{"compound": "InAlC", "space_group": "#216", "method": "GGA-PBEsol", "cell volume per atom [Å³/atom]": 16.1}
{"compound": "In₃PSb₂", "space_group": "#44", "system": "+1.5% uniaxial strain along [100]", "method": "revPBE", "cell volume per atom [Å³/atom]": 33.5}
{"compound": "KNaCl₂", "space_group": "#164", "system": "-0.75% biaxial strain in the (0001) plane", "method": "rev-vdW-DF2", "cell volume per atom [Å³/atom]": 26.0}
{"compound": "AlB3N4", "space_group": "C2/m", "method": "PBE+D3(BJ)", "cell volume per atom [Å³/atom]": 9.7}
{"compound": "CaMgCo₂Al₈", "space_group": "#65", "method": "LDA", "cell volume per atom [Å³/atom]": 16.9}
{"compound": "InGa₃Al₂N₆", "space_group": "#8", "method": "MACE-MPA-0 (machine-learned potential)", "cell volume per atom [Å³/atom]": 12.0}
{"compound": "SnGeO4", "space_group": "P21/c", "system": "+1% biaxial strain in the (001) plane", "method": "rigid-ion Morse (force field)", "cell volume per atom [Å³/atom]": 10.8}
{"compound": "AlB₂P₂As", "space_group": "#156", "system": "+1% biaxial strain in the (10-10) plane", "method": "r²SCAN", "cell volume per atom [Å³/atom]": 15.3}
{"compound": "anatase titanium(IV) oxide", "method": "GGA-PBEsol", "cell volume per atom [Å³/atom]": 11.3, "experiment": "volume = 11.35 Å³/atom (298 K, diffraction)"}
{"compound": "Hf₃NiSi₄", "space_group": "#6", "method": "GGA-PBEsol", "cell volume per atom [Å³/atom]": 15.8}
{"compound": "SiO2", "space_group": "I41/amd", "method": "AM05", "cell volume per atom [Å³/atom]": 8.7, "experiment": "SiO2 (P3121): volume = 12.56 Å³/atom (diffraction)"}
{"compound": "Hf3Co2Cu2Sn4", "space_group": "C2/m", "method": "GGA-PBE", "cell volume per atom [Å³/atom]": 18.2}
{"compound": "SnSi₃C₄", "space_group": "#156", "system": "-1.5% biaxial strain in the (0001) plane", "method": "LAK", "cell volume per atom [Å³/atom]": 11.6}
{"compound": "ScNbAs2", "space_group": "P-6m2", "system": "at 2.5 GPa", "method": "GGA-PBEsol", "cell volume per atom [Å³/atom]": 18.2}
{"compound": "Sn₂SiGe₃", "space_group": "#44", "system": "-1% biaxial strain in the (001) plane", "method": "LDA", "cell volume per atom [Å³/atom]": 24.6}
{"compound": "Fe₄Co₃Ni", "space_group": "#229", "method": "GGA-PBE", "cell volume per atom [Å³/atom]": 11.5}
{"compound": "SnOS", "space_group": "#129", "method": "PBE+D3(BJ)", "cell volume per atom [Å³/atom]": 15.6}
{"compound": "zinc monoxide", "space_group": "#194", "method": "MACE-MPA-0+D3(BJ) (machine-learned potential)", "cell volume per atom [Å³/atom]": 13.8, "experiment": "ZnO (P63mc): volume = 11.90 Å³/atom (293 K, diffraction)"}
{"compound": "PdNi₃Ge₂Si₂", "space_group": "#6", "system": "-2% biaxial strain in the (001) plane", "method": "PET-MAD-S 1.6 (machine-learned potential)", "cell volume per atom [Å³/atom]": 13.1}
{"compound": "SrMnIn₂", "space_group": "#129", "method": "PET-OMat-S (machine-learned potential)", "remark": "doubtful: it relaxed to a cell whose proportions differ from the given one's by over 8%", "cell volume per atom [Å³/atom]": 29.0}
{"compound": "Sn₅Si₉", "space_group": "#160", "system": "+1.2% uniaxial strain along [11-20]", "method": "GGA-PBE", "cell volume per atom [Å³/atom]": 25.8}
{"compound": "TaSi2", "space_group": "Fddd", "method": "LDA", "cell volume per atom [Å³/atom]": 14.2, "experiment": "TaSi2 (P6422): volume = 14.47 Å³/atom (diffraction)"}
{"compound": "Na2LaNdO4", "space_group": "I-4m2", "method": "MACE-MPA-0 (machine-learned potential)", "cell volume per atom [Å³/atom]": 16.2}
{"compound": "GST225", "space_group": "#8", "method": "WC", "cell volume per atom [Å³/atom]": 30.8}